compound & space group & case & method & remark & result & experiment \\
\hline
cubic RbLi2Bi & Fm-3m & - & PET-OMAD-S (machine-learned potential) & - & formation energy -0.40 eV per atom & - \\
NiPdSn & I4/mmm & - & r2SCAN+rVV10 & - & formation energy -0.26 eV per atom & - \\
cubic LiAlGe & F-43m & - & AM05 & - & density of states within about 0.2 eV of the Fermi level 0.030 states/eV per atom & - \\
trigonal Ti2N & P-3m1 & +2.4% shear, axes [11-20] and [1-100] & HSE06 & without LO-TO splitting & highest zone-center phonon frequency 607 cm⁻¹ & - \\
monoclinic Ga3AlN2P2 & Cm & uniaxial strain ∥ [010]: -0.75% & r2SCAN & - & energy relative to the unstrained cell 0.557 meV/atom; uniaxial stress, positive in tension -1.572 GPa & - \\
tetragonal NbVSi & P4/nmm & - & MACE-MPA-0 (machine-learned potential) & - & formation energy -0.59 eV per atom & - \\
rhombohedral ordered MgSe0.5Te0.5 & R-3m & (0001)-plane biaxial strain: -1.6% & WC & - & volume 23.0 Å³ per atom & - \\
tetragonal SrSc3Zn2 & P4/mmm & - & PBEsol & - & bulk modulus 48 GPa & - \\
trigonal Ta2CN & P3m1 & (0001)-plane biaxial strain: -2% & r2SCAN & - & volume 13.2 Å³ per atom & - \\
Rb5CuO2Te & P4/mmm & - & PBEsol & - & elastic constant C33 45.07 GPa; elastic constant C44 6.09 GPa; Poisson's ratio (Hill average) 0.314; longitudinal speed of sound in a polycrystal 3.035 km/s; transverse speed of sound in a polycrystal 1.579 km/s; elastic Debye temperature 165.9 K & - \\
tetragonal ordered Mg0.4Zn0.6O & I4/mmm & - & SCAN & doubtful: it includes the strain energy of another functional's geometry & formation energy -2.16 eV per atom & - \\
tetragonal LiBaScAs2 & I-4m2 & - & PBEsol & doubtful & mean electronic relative permittivity 11.43; long-wavelength refractive index (mean over directions) 3.381 & - \\
monoclinic Ge5C & P21 & - & PET-MAD-S 1.6 (machine-learned potential) & - & lowest optical phonon at the zone centre (negative if imaginary) 52.83 cm⁻¹ & - \\
MgCdTeS & Pm & +5.4% shear strain between [001] and [010] & HSE06 & - & lowest optical phonon at the zone centre (negative if imaginary) 28.76 cm⁻¹ & - \\
TiNbAl2 & Fm-3m & - & optB88-vdW & doubtful & density of states within about 0.2 eV of the Fermi level 0.976 states/eV per atom & - \\
hexagonal LiO & P63/mmc & +1.6% biaxial strain in the (10-10) plane, other dimensions held & HSE06 & - & calculated band gap 4.12 eV & unstrained LiO (P63/mmc): optical gap = 3.0 eV (powder, 295 K, UV/Vis diffuse reflectance) \\
tetragonal PtZnAu2 & I4/mmm & - & PBEsol & doubtful: the cell and its end members may not have kept one structure & energy of mixing from PtAu3 and PtZn3 in the P4/mmm structure -150.0 meV/atom & - \\
rhombohedral MgGeSe2 & R-3m & - & HSE06 & - & calculated smallest direct gap 1.542 eV & - \\
orthorhombic SrZn2 & Imma & constrained to the SrAl2 lattice & r2SCAN & - & mean distance to the nearest neighbour 2.922 Å; mean distance from the Zn site to its 4 nearest neighbours 2.813 Å & - \\
rhombohedral TiSiC2 & R3m & under 6 GPa pressure & PBEsol & - & lowest optical phonon at the zone centre (negative if imaginary) 158.8 cm⁻¹; mean lattice thermal conductivity at 300 K 105.2 W/(m K); lattice thermal conductivity across the c axis at 300 K 130.7 W/(m K); lattice thermal conductivity along the c axis at 300 K 54.10 W/(m K); mean lattice thermal conductivity at 300 K with a single isotope of each element 116.4 W/(m K) & - \\
tetragonal CoSi2 & I4/mcm & under 1.5 GPa pressure & PET-OMAD-S (machine-learned potential) & - & volume 11.7 Å³ per atom & CoSi2 (Fm-3m) at ambient pressure: volume = 12.87 Å³/atom (diffraction) \\
triclinic K4NiP2S8 & P-1 & - & PBEsol & - & volume 25.4 Å³ per atom & - \\
Ca2ZrFeO6 & Fm-3m & - & MS-B86bl & - & density of states within about 0.2 eV of the Fermi level 0.366 states/eV per atom; spin polarisation near the Fermi level -100 %; largest spin moment on one atom 1.663 μB & - \\
Pd3PtAg2S6 & P-3m1 & - & r2SCAN & - & highest zone-centre vibration of the computed cell 338.6 cm⁻¹; energy of mixing from Pd2AgS3 and Pt2AgS3 in the P-3m1 structure -6.484 meV/atom & - \\